Computed values

palladosilicide (Pd2Si), (10-10) surface, 5.6 Å film
functional: DFT (PBEsol)
electron work function: 4.70 eV
measured: Pd2Si (P-62m): work function 5.1 eV (approximate mid-value of reported values)

Al2C2Ti3V [P3m1]
functional: DFT-LDA
density of states N(E) averaged over approximately EF ± 0.4 eV: 0.469 states/eV per atom

MnP-type PtSi, (001) surface, 9.0 Å film
functional: MACE-MPA-0 (machine-learned potential)
surface energy per unit area: 1.38 J/m2

tetragonal rutile O2Sn, (100) surface, 11.9 Å film
functional: DFT (PBEsol)
surface energy per unit area: 1.28 J/m2

Hf2In2O7 [C2/m]
functional: AM05
heat of formation: -2.52 eV atom⁻¹

C, point defect B_C in a sheet, 1 in 32
functional: hybrid DFT (HSE06)
largest on-site spin moment: 0.129 μB

O5Ta2 [Pmmn], (010) surface, 13.1 Å film
functional: DFT (PBE)
average nearest-neighbor distance ⟨dNN⟩: 1.930 Å
z_max − z_min of the slab's atomic positions: 11.07 Å
shortest interatomic distance: 1.890 Å

InKTe2 [I4/mcm], (101) surface, 5.7 Å film
functional: HSE06@PBE
calculated lowest direct band-gap energy E_dir: 2.632 eV

orthorhombic GaLiS2, (010) surface, 3.9 Å film
functional: DFT (PBEsol)
IP: 6.57 eV

HfSSe [P2/m]
functional: rev-vdW-DF2
calculated lowest direct band-gap energy E_dir: 0.656 eV

NaLuS2 [R-3m], N substituting for S, 1 in 14
functional: PET-OMat-S (machine-learned potential)
energy of substitution: 2.65 eV

Ge2N2O [Cmc21]
functional: DFT (r2SCAN)
volume per atom: 13.9 A^3/atom
measured: volume 13.68 Å³/atom (diffraction)

GaInSb2 [P3m1], (11-20) surface, 6.7 Å film
functional: DFT (PBEsol)
average nearest-neighbor distance ⟨dNN⟩: 2.687 Å
z_max − z_min of the slab's atomic positions: 5.115 Å
shortest interatomic distance: 2.621 Å

NiCuAl2 [P4/mmm]
functional: DFT (PBE)
remark: doubtful: it includes the strain energy of another functional's geometry
heat of formation: -0.44 eV atom⁻¹

CrNi3 [I4/mmm], (100) surface, 6.9 Å film
functional: DFT (PBEsol)
remark: not the ground state
total magnetic moment per atom: 0.37 μB per atom

HfO8Zr3 [Immm], (001) surface, 10.4 Å film
functional: DFT-LDA
remark: doubtful: it includes the strain energy of another functional's geometry
surface energy per unit area: 1.31 J/m2

As4GaIn4Sb [R3m]
functional: PET-OMAD-S (machine-learned potential)
heat of formation: -0.18 eV atom⁻¹

GeSi3 [Cmcm]
functional: PET-OMat-S (machine-learned potential)
volume per atom: 21.1 A^3/atom

Ga2Nb3V3 [R32]
functional: DFT (PBE)
heat of formation: -0.15 eV atom⁻¹

NaZnSb [P4/nmm], (100) surface, 6.6 Å film
functional: DFT (PBEsol)
density of states N(E) averaged over approximately EF ± 0.2 eV: 0.135 states/eV per atom

In2GaP3 [I-4m2], (100) surface, 8.2 Å film
functional: DFT (PBE)
IP: 5.20 eV

CdCl2 [R-3m], isolated sheet, 3 layers
functional: PBE+D3(BJ)
E_vac − E_CBM: 4.31 eV

3R-MoSe2 [R3m], isolated sheet, 2 layers
functional: PBE0@PBE
calculated lowest direct band-gap energy E_dir: 2.768 eV
measured: bulk MoSe2 (P63/mmc): smallest direct gap 1.54 eV (spectroscopic ellipsometry)

AlGe2SbSe5 [P3m1]
functional: hybrid DFT (HSE06)
calculated Eg: 0.66 eV

tetragonal zircon BiO4V, (110) surface, 7.8 Å film
functional: DFT (PBE)
IP: 7.48 eV

alpha-Ga2O3, (0001) surface, 9.1 Å film
functional: PET-MAD-S 1.6 (machine-learned potential)
surface energy per unit area: 1.21 J/m2

B4N3P [Cm], point defect Si_N (site 2 of 3), 1 in 15
functional: DFT (PBE)
density of states N(E) averaged over approximately EF ± 0.4 eV: 0.079 states/eV per atom

Fe [Fm-3m], (110) surface, 10.8 Å film
functional: revPBE
remark: doubtful
density of states N(E) averaged over approximately EF ± 0.2 eV: 1.792 states/eV per atom

Al2C4Ta3Ti3 [P-3m1], point defect V_C^0 (site 1 of 2), 48-atom cell, from the pure elements
functional: MACE-MPA-0 (machine-learned potential)
energy of formation: 2.28 eV

rock-salt NaF [Fm-3m], Ba substituting for Na, 1 in 16
functional: DFT (PBE)
remark: doubtful
energy of substitution: 1.15 eV

cubic CTa
functional: DFT (PBEsol)
volume per atom: 11.0 A^3/atom
measured: volume 11.04 Å³/atom (diffraction)

eta-AuSn4 [Ccce], (001) surface, 9.8 Å film
functional: optB88-vdW
electron work function: 4.45 eV